Simulation summary

| compound | symmetry | system | method | remark | result | measured |
|---|---|---|---|---|---|---|
| LaCoNiGe2 | P4/mmm | 2 + 2 superlattice | PBE | doubtful | density of states within about 0.4 eV of the Fermi energy 0.809 states/eV per atom; maximum local spin moment 0.569 μB | - |
| 211 MAX phase Ti$_{2}$AlC | - | - | PBEsol | - | density of states within about 0.4 eV of the Fermi energy 0.404 states/eV per atom | - |
| FeCoPdNi | #47 | - | LAK | - | density of states within about 0.4 eV of the Fermi energy 0.448 states/eV per atom; spin polarization near the Fermi level -46.82 %; maximum local spin moment 3.188 μB | - |
| Ti$_{4}$Ag$_{2}$LiCu | #99 | m/n superlattice, m = 2, n = 2 | r2SCAN+D3(BJ) | - | density of states within about 0.4 eV of the Fermi energy 0.526 states/eV per atom | - |
| face-centered cubic Pd | - | - | r²SCAN | doubtful | density of states within about 0.4 eV of the Fermi energy 1.549 states/eV per atom | - |
| face-centered cubic Ir | - | - | PBE | doubtful | density of states within about 0.4 eV of the Fermi energy 1.002 states/eV per atom | - |
| NbMoS4 | P-6m2 | - | optB88-vdW | doubtful | density of states within about 0.4 eV of the Fermi energy 0.365 states/eV per atom | - |
| MnNi$_{3}$Al$_{2}$Zn$_{2}$ | #99 | m/n superlattice, m = 2, n = 2 | r²SCAN | - | density of states within about 0.4 eV of the Fermi energy 0.451 states/eV per atom; spin polarization near the Fermi level -9.66 %; maximum local spin moment 3.110 μB | - |
| Pt$_{2}$S$_{2}$SeTe | #6 | - | PBE | - | density of states within about 0.4 eV of the Fermi energy 0.240 states/eV per atom | - |
| Zr$_{2}$TaNbC$_{2}$N$_{2}$ | #7 | m/n superlattice, m = 2, n = 2 | PBEsol | - | density of states within about 0.4 eV of the Fermi energy 0.313 states/eV per atom | - |
| TaSnSe2S2 | P2/m | 2 + 2 superlattice | PBE+D3(BJ) | - | density of states within about 0.4 eV of the Fermi energy 0.320 states/eV per atom | - |
| TiAlW$_{4}$ | #67 | m/n superlattice, m = 2, n = 2 | PBE | - | density of states within about 0.4 eV of the Fermi energy 0.722 states/eV per atom | - |
| MoSiC$_{2}$ | #186 | - | PW91 | - | density of states within about 0.4 eV of the Fermi energy 0.466 states/eV per atom | - |
| HfZrV$_{2}$Si$_{2}$Ge$_{2}$ | #25 | m/n superlattice, m = 2, n = 2 | WC | - | density of states within about 0.4 eV of the Fermi energy 0.795 states/eV per atom | - |
| TaNbCN | #25 | m/n superlattice, m = 3, n = 3 | PBE | - | density of states within about 0.4 eV of the Fermi energy 0.531 states/eV per atom | - |
| SrFeO2 | P4/mmm | - | r²SCAN | - | density of states within about 0.4 eV of the Fermi energy 0.300 states/eV per atom; spin polarization near the Fermi level -61.97 %; maximum local spin moment 3.267 μB | ordered moment 3.6 μB (for Fe, 10 K, neutron powder diffraction) |
| HfZrSO | #187 | m/n superlattice, m = 2, n = 2 | PBE | - | density of states within about 0.4 eV of the Fermi energy 0.155 states/eV per atom | - |
| W$_{3}$Mo | #10 | - | r²SCAN | - | density of states within about 0.4 eV of the Fermi energy 0.462 states/eV per atom | - |
| Pt | #225 | - | PBEsol | - | density of states within about 0.4 eV of the Fermi energy 1.487 states/eV per atom | - |
| CoNiGeSi | #6 | - | r²SCAN | - | density of states within about 0.4 eV of the Fermi energy 0.338 states/eV per atom | - |
| Ta2SnPbS4 | P-3m1 | 1 + 1 superlattice | PBE | - | density of states within about 0.4 eV of the Fermi energy 0.295 states/eV per atom | - |
| HfTiN$_{2}$ | #187 | - | LDA | - | density of states within about 0.4 eV of the Fermi energy 0.268 states/eV per atom | - |
| TiMoSi$_{2}$ | #187 | - | WC | - | density of states within about 0.4 eV of the Fermi energy 0.565 states/eV per atom | - |
| Co$_{2}$GeSi | #31 | - | PBE | - | density of states within about 0.4 eV of the Fermi energy 0.571 states/eV per atom; spin polarization near the Fermi level -20.04 %; maximum local spin moment 0.368 μB | - |
| TaWS$_{4}$ | #187 | - | r2SCAN+rVV10 | - | density of states within about 0.4 eV of the Fermi energy 0.316 states/eV per atom | - |
| HfTiTaNbN$_{4}$ | #3 | m/n superlattice, m = 2, n = 2 | PBEsol | - | density of states within about 0.4 eV of the Fermi energy 0.407 states/eV per atom | - |
| NiV$_{2}$ | #225 | - | LAK | - | density of states within about 0.4 eV of the Fermi energy 1.594 states/eV per atom | - |
| InSn | P3m1 | 2 + 2 superlattice | r²SCAN | - | density of states within about 0.4 eV of the Fermi energy 0.479 states/eV per atom | - |
| PdNiSi$_{2}$ | #59 | - | r²SCAN | - | density of states within about 0.4 eV of the Fermi energy 0.264 states/eV per atom | - |
| Co$_{2}$Sb$_{2}$PS | #6 | - | TPSS | - | density of states within about 0.4 eV of the Fermi energy 0.274 states/eV per atom | - |
| Ni2In-type FeNiGe | - | - | revPBE | - | density of states within about 0.4 eV of the Fermi energy 0.876 states/eV per atom; spin polarization near the Fermi level -53.76 %; maximum local spin moment 2.450 μB | - |
| TaWS$_{2}$Se$_{2}$ | #6 | - | r²SCAN | - | density of states within about 0.4 eV of the Fermi energy 0.382 states/eV per atom | - |